DFT results

- AsClInLu, sheet: DFT-PBEsol average in-plane Young's modulus of the sheet 55.39 N/m
- Ni5AgIn6 [Pmmm], +4.5% shear strain between [100] and [010]: DFT-r2SCAN density of states within about 0.4 eV of the Fermi energy 0.500 states/eV per atom
- Al2O3 [R3m], -1.5% uniaxial strain along [11-20]: DFT-PBE unit-cell parameter a 3.043 angstrom, cell parameter along the c axis 17.53 angstrom, mass density 3.658 g/cm³, avg. NN distance r$_{NN}$ 1.875 angstrom, shortest O–X distance (X in the first shell) 1.746 angstrom, d$_{max}$ from O to its first coordination shell 2.033 angstrom [experiment: unstrained Al2O3 (phase not stated): density = 3.98 g/cm³ (single crystal, whisker)]
- Th$_2$Zn [No. 140]: DFT-PBEsol incompressibility 76 GPa
- Be [No. 136]: DFT-PBE cell volume per atom 8.1 Å³/atom [experiment: Be (P63/mmc): volume = 8.11 Å³/atom (diffraction)]
- MoS$_5$Se$_3$W$_3$ [No. 6], 6 GPa: rev-vdW-DF2 cell volume per atom 17.4 Å³/atom
- C54 TiSi2 [Fddd]: DFT-PBE unit-cell parameter a 4.806 angstrom, unit-cell parameter b 8.268 angstrom, cell parameter along the c axis 8.557 angstrom, mass density 4.065 g/cm³, avg. NN distance r$_{NN}$ 2.541 angstrom, shortest Ti–X distance (X in the first shell) 2.556 angstrom [experiment: a = 4.8, b = 8.27, c = 8.55 Å (quoted from Rosenkranz and Frommeyer, on the paper's own axes), density = 4.13 g/cm³ (orthorhombic, X-ray density)]
- beta1-NiZn [No. 123]: DFT-PBEsol cell volume per atom 11.5 Å³/atom [experiment: volume = 12.19 Å³/atom (diffraction)]
- SnSi3C4 [Amm2], +4.5% uniaxial strain along [001]: revPBE cell volume per atom 12.3 Å³/atom
- Al$_3$C$_4$Zr$_2$ [No. 194]: DFT-PBEsol density of states within about 0.4 eV of the Fermi energy 0.112 states/eV per atom
- BiNbO$_6$Sr$_2$ [No. 87], 7.5 GPa: DFT (LDA) electron effective mass 0.56 m_0
- Fe$_5$Ni$_2$Pt$_3$ [No. 123], 10 GPa: DFT-PBEsol relative change in volume ΔV/V$_0$ -4.012 %
- GaInS$_2$, sheet, +1% equibiaxial in-plane strain: DFT-PBEsol (remark: doubtful) E$_{vac}$ − E$_{CBM}$ 4.62 eV
- Mn$_3$Pt$_2$W$_3$ [No. 187], biaxial ε$_∥$ = +1.5%, (11$\bar{2}$0) plane: LAK density of states within about 0.2 eV of the Fermi energy 0.816 states/eV per atom
- In2AlSbAs2 [I-4m2]: PET-MAD-S 1.6 (machine-learned potential) lowest zone-center optical phonon frequency (negative if imaginary) 46.37 cm⁻¹
- MgO$_2$Zn [No. 166]: DFT-PBEsol relative total energy (Fmm2 phase taken as zero) -17.59 meV per atom
- GaIn$_3$Se$_4$ [No. 156]: r2SCAN+D3(BJ) electron effective mass 0.11 m_0
- CCrNTi [No. 123]: DFT-PBEsol incompressibility 262 GPa
- Mo6AlPt [Pm-3]: PET-OMAD-S (machine-learned potential) cell volume per atom 15.1 Å³/atom
- rock-salt NZr [No. 225]: DFT (LDA) density of states within about 0.2 eV of the Fermi energy 0.316 states/eV per atom, Fermi-surface average of v$_F$ 10.60 10⁵ m/s, shear modulus (VRH average) 172.4 GPa, isotropic Young's modulus in the Voigt–Reuss–Hill (VRH) scheme 430.7 GPa, c$_{11}$ 631.5 GPa, c$_{12}$ 113.0 GPa [experiment: shear modulus = 160 GPa, Young's modulus = 510 GPa (fcc), C11 = 471 GPa (rock salt), C12 = 88 GPa (295 K, neutron scattering)]
- Hf3ZrN4 [Cmmm], on the lattice of Hf3TiN4: r2SCAN+D3(BJ)-ATM density of states within about 0.2 eV of the Fermi energy 0.293 states/eV per atom, shear modulus (VRH average) 186.3 GPa, isotropic Young's modulus in the Voigt–Reuss–Hill (VRH) scheme 473.7 GPa, isotropic Poisson ratio (VRH) 0.272, longitudinal wave velocity of the polycrystalline aggregate 6.812 km s⁻¹, v$_t$ (polycrystal) 3.815 km s⁻¹
- Pb$_4$SSe$_3$ [No. 187]: DFT (LDA) cell volume per atom 33.9 Å³/atom
- AlO$_8$Sr$_4$V [No. 12]: DFT-PBE shear modulus (VRH average) 71.81 GPa, isotropic Young's modulus in the Voigt–Reuss–Hill (VRH) scheme 179.7 GPa
- SSeSn [No. 9]: GLLB-SC electron effective mass 0.35 m_0
- ThLa [Pm-3m], on the lattice of ThDy: PBEsol+U density of states within about 0.2 eV of the Fermi energy 2.012 states/eV per atom, Fermi-surface average of v$_F$ 3.666 10⁵ m/s
- Co$_4$Fe$_2$PbSi [No. 166], biaxial ε$_∥$ = -0.5%, (0001) plane: DFT-PBE strain perpendicular to the (0001) plane 0.679 %
- GeI$_2$, sheet: DFT-r2SCAN ionization potential 6.10 eV
- Ge$_2$NiPd [No. 31], uniaxially strained by +2% along [001]: DFT-PBEsol d$_{max}$ from Pd to its first coordination shell 2.899 angstrom, average lateral strain -0.700 %
- AsBInP [No. 115]: DFT-PBEsol (remark: doubtful: it includes the strain energy of another functional's geometry) enthalpy of formation 0.11 eV atom⁻¹
- Mg$_2$O$_3$Zn [No. 164], biaxial ε$_∥$ = +1%, (0001) plane: DFT (LDA) unit-cell parameter a 2.992 angstrom, cell parameter along the c axis 7.182 angstrom, mass density 4.830 g/cm³, avg. NN distance r$_{NN}$ 2.093 angstrom, shortest O–X distance (X in the first shell) 2.084 angstrom, d$_{max}$ from O to its first coordination shell 2.121 angstrom
- HgS$_2$Zn [No. 156]: Stillinger-Weber (force field) (remark: without LO-TO splitting) highest phonon wavenumber at q = 0 (without LO–TO splitting) 449 cm⁻¹
- Cl$_6$InK$_2$Li [No. 123]: PET-OMat-S (machine-learned potential) c$_{11}$ 52.75 GPa, c$_{12}$ 12.10 GPa, c$_{13}$ 8.82 GPa, c$_{33}$ 19.58 GPa, c$_{44}$ 0.27 GPa